DFT results

Ta2Nb3MoC6 in P3m1
functional: r2SCAN meta-GGA
mean atomic volume: 11.1 Å^3/atom

tetragonal perovskite barium metatitanate, biaxial ε∥ = +1%, (001) plane
functional: rigid-ion Morse (force field)
remark: doubtful
mean atomic volume: 12.9 Å^3/atom
experimental value: unstrained BaTiO3 (P4mm): volume 12.81 Å³/atom (298 K, diffraction)

HfZr3O8 in Pmmm
functional: MACE-MPA-0 (machine-learned potential)
mean atomic volume: 13.2 Å^3/atom

CdO in F-43m, -1.5% biaxial strain in the (001) plane
functional: LAK
mean atomic volume: 17.1 Å^3/atom
experimental value: unstrained CdO (Fm-3m): volume 12.94 Å³/atom (diffraction)

PbHgS2 in R-3m, at 6 GPa
functional: PET-OMAD-S (machine-learned potential)
mean atomic volume: 21.0 Å^3/atom

yttrium zirconium oxide (Y2ZrO5) in C2/c, biaxial ε∥ = +0.75%, (001) plane
functional: DFT (PBE)
mean atomic volume: 14.6 Å^3/atom

potassium hafnium fluoride in Fm-3m
functional: r2SCAN meta-GGA
remark: doubtful
mean atomic volume: 16.8 Å^3/atom

Cr-Mo-Ru compound CrMoRu6 in Pmm2
functional: PET-OMat-S (machine-learned potential)
mean atomic volume: 13.8 Å^3/atom